Simulation summary

We ran PBEsol+U on a two-dimensional (2D) nanosheet of HfSTe (biaxially strained in-plane by +2%) (remark: doubtful) and found that its EA is 4.66 eV.

When a two-dimensional (2D) nanosheet of HfTiS4 in P2/m, No. 10 (layer count 1) is calculated with LDA, the EA is 5.89 eV.

When a two-dimensional (2D) nanosheet of WS2 in P6_3/mmc, No. 194 (layer count 1) is calculated with PBE, the EA is 3.77 eV. As measured, WS2 (R3m) has an electron affinity of 3.62 eV (film, 1 layer, inverse photoemission with UPS).

We ran revPBE+D3(BJ) on a two-dimensional (2D) nanosheet of BiSbSeTe2 in R3m, No. 160 (2-layer stack) (remark: doubtful) and found that its EA is 4.27 eV.